tetragonal yttrium(III) phosphate; revPBE (remark: without LO-TO splitting); top optical phonon 996 cm⁻¹ [measured: highest zone-centre phonon = 1058 cm⁻¹ (Raman)]
cubic elpasolite Cs₂KMnF₆; r2SCAN0; spin moment of Mn 3.32 μB
tetragonal potassium azide in I4/mcm; LDA (remark: of the electrons alone, at long wavelengths); refractive index 1.66; birefringence 0.252 [measured: size of the birefringence = 0.14 (at 589 nm, approximate value)]
chalcopyrite cadmium silicon diphosphide; LAK; energy of formation -0.32 eV per atom [measured: formation enthalpy = -108.8 kJ/mol, or -0.2819 eV/atom]
Cr₂GaC (chromium gallium carbide) in P6₃/mmc; r2SCANh; spin moment of Cr 2.16 μB
CsYZnSe₃ in Cmcm; HSE06+D3; theoretical band gap 2.98 eV [measured: band gap = 2.41 eV ((010) face, optical)]
alpha-aluminium oxide hydroxide; r2SCAN; volume 7.3 Å³ per atom [measured: volume = 7.37 Å³/atom (diffraction)]
C15 LaRu₂; BLYP; lattice constant a 7.857 Å [measured: a = 7.702 Å (cubic Laves phase, MgCu2 type)]
YAB (YAl3(BO3)4) in R32; revPBE+D3; isotropic shear modulus 86.2 GPa; isotropic Young's modulus 225 GPa; isotropic Poisson's ratio 0.306; elastic constant C11 396 GPa; elastic constant C12 198 GPa; elastic constant C13 93.5 GPa [measured: C11 = 404.7 GPa (295 K, ultrasonic pulse-echo), C12 = 211.4 GPa (295 K, ultrasonic pulse-echo), C13 = 97.5 GPa (295 K, ultrasonic pulse-echo)]
Ba2GdNbO6 in I4/m; B3LYP; energy of formation -3.34 eV per atom
cubic gadolinium sesquioxide; RPBE; net moment 0.00 μB per atom
calcite-type iron(III) borate; RPBE (remark: in its own antiferromagnetic order); net moment 0.00 μB per atom
gray antimony (Sb); RPBE, Reuss's bound, as under hydrostatic pressure; bulk modulus 20 GPa [measured: bulk modulus = 40.4 GPa (trigonal, single crystal, 295 K, Reuss value from single-crystal elastic constants)]
Pb in Fm-3m; optB86b-vdW; lattice constant a 4.979 Å [measured: a = 4.95 Å (cF4, 298 K)]
spinel FeV₂O₄; optB88-vdW; isotropic shear modulus 41.5 GPa; isotropic Young's modulus 116 GPa; isotropic Poisson's ratio 0.398; elastic constant C11 229 GPa; elastic constant C12 169 GPa; elastic constant C13 169 GPa
phenakite-type dilithium tetrafluoroberyllate; LDA; energy of formation -3.31 eV per atom [measured: formation enthalpy = -2273.6 kJ/mol, or -3.3663 eV/atom (phenacite type, 298.15 K, derived from calorimetric enthalpies of mixing)]